KLi2P (R3m)
functional: DFT-r2SCAN
a-axis length: 4.332 angstrom
c lattice constant: 17.37 angstrom
crystallographic density Dx: 1.481 g/cc
avg. NN distance rNN: 2.629 angstrom

ScInAl2N4 (P-4m2), +0.8% biaxial strain parallel to (001)
functional: DFT-r2SCAN
a-axis length: 3.307 angstrom
c lattice constant: 9.264 angstrom
crystallographic density Dx: 4.420 g/cc
avg. NN distance rNN: 1.975 angstrom
minimum first-shell distance around In: 2.146 angstrom
longest In bond length in the first coordination shell: 2.146 angstrom

ScCd3AlO6 (R3m), at 12 GPa
functional: DFT-HSE06
a-axis length: 3.268 angstrom
c lattice constant: 44.14 angstrom
crystallographic density Dx: 6.166 g/cc
avg. NN distance rNN: 2.009 angstrom
minimum first-shell distance around Al: 1.816 angstrom
longest Al bond length in the first coordination shell: 1.887 angstrom

Ga7P3As2Sb2 (R3m)
functional: DFT-r2SCAN
a-axis length: 4.037 angstrom
c lattice constant: 69.35 angstrom
crystallographic density Dx: 4.958 g/cc
avg. NN distance rNN: 2.433 angstrom
minimum first-shell distance around As: 2.453 angstrom
longest As bond length in the first coordination shell: 2.467 angstrom

Pb2GeSn (P3m1)
functional: DFT-r2SCAN
a-axis length: 4.614 angstrom
c lattice constant: 15.29 angstrom
crystallographic density Dx: 7.136 g/cc
avg. NN distance rNN: 2.790 angstrom
minimum first-shell distance around Sn: 2.808 angstrom
longest Sn bond length in the first coordination shell: 2.888 angstrom

Li5PS (P4/mmm), +1.6% strain applied along the [001] axis
functional: DFT-r2SCAN
a-axis length: 4.050 angstrom
c lattice constant: 6.083 angstrom
crystallographic density Dx: 1.627 g/cc
avg. NN distance rNN: 2.503 angstrom
minimum first-shell distance around P: 2.608 angstrom
longest P bond length in the first coordination shell: 2.864 angstrom

HfTaGaC (P-3m1)
functional: DFT-r2SCAN
a-axis length: 3.194 angstrom
c lattice constant: 13.71 angstrom
crystallographic density Dx: 12.10 g/cc
avg. NN distance rNN: 2.371 angstrom

Cu2CdSiS4 (Pmn21), +0.75% uniaxial strain along [010]
functional: DFT-r2SCAN
a-axis length: 7.587 angstrom
b-axis length: 6.488 angstrom
c lattice constant: 6.231 angstrom
crystallographic density Dx: 4.286 g/cc
avg. NN distance rNN: 2.232 angstrom
minimum first-shell distance around Cu: 2.293 angstrom
lab value: Cu2CdSiS4 (Pmn21): a = 7.609, b = 6.481, c = 6.249 Å (single crystal, 296 K, single-crystal XRD, on the paper's own axes); unstrained Cu2CdSiS4 (wurtz-stannite, Pmn21): density = 4.258 g/cm³ (300 K, X-ray)